We ran GGA-PBEsol on tungsten(VI) oxide (space group Pm-3m) (10 GPa) and found that its volume is 13.2 Å³/atom. In experiments on WO3 (P21/c) at ambient pressure, the volume is 13.22 Å³/atom (diffraction).
When CAl$_{4}$Cl$_{6}$O (space group R3m) is calculated with mBEEF, the calculated smallest direct gap is 2.835 eV.
When Rb2LiNF6 (space group Fm-3m) is calculated with PET-MAD-S 1.6 (machine-learned potential), the shear modulus (Hill average) is 21.28 GPa, the Young's modulus (Hill average) is 56.12 GPa, the elastic constant C11 is 61.90 GPa, the elastic constant C12 is 46.51 GPa, the elastic constant C44 is 40.81 GPa and the Poisson's ratio (Hill average) is 0.319.
We ran HSE06+D3 on HfPtO$_{4}$ (space group Cmmm) (initial symmetry P2/m) and found that its density is 10.51 g/cm³, its mean distance to the nearest neighbour is 2.004 Å, its lattice constant a is 6.563 Å, its lattice constant b is 6.639 Å, its lattice constant c is 3.174 Å and its shortest distance from Pt to another atom is 1.986 Å.
We ran GGA-PBEsol on ordered GeMgS$_{1.5}$Te$_{0.5}$ (space group Cm) and found that its volume is 20.6 Å³/atom.
When Fe$_{3}$Co$_{2}$Pt$_{6}$Ni (space group Amm2) (3 GPa) is calculated with GGA-PBEsol, the longest distance from Ni to its first shell of neighbours is 2.674 Å and the change in volume is -1.186 %.
When carbon disulphide (space group P4$_{2}$/mnm) is calculated with LDA+SOC, the calculated smallest direct gap is 2.958 eV.
When alpha-PbO2-type magnesium hydride (+0.8% uniaxial strain parallel to [010]) is calculated with GGA-PBEsol, the mean electron mass is 0.51 m_e.
When Ni$_{8}$CuRhAl$_{10}$ (space group I4/mmm) (biaxial ε$_{∥}$ = +3%, (001) plane) is calculated with PET-OMat-S (machine-learned potential), the energy relative to the unstrained cell is 9.727 meV/atom and the mean in-plane stress, positive in tension is 4.283 GPa.
We ran evGW0@r2SCAN on SrMnWO$_{6}$ (space group P312) and found that its calculated band gap is 4.08 eV.
When NiIn$_{2}$O$_{4}$ spinel (spin-unpolarized) is calculated with GGA-PBEsol, the volume is 12.5 Å³/atom.
We ran HSE on NaAg2AlCl6 (space group R3) and found that its calculated band gap is 4.41 eV.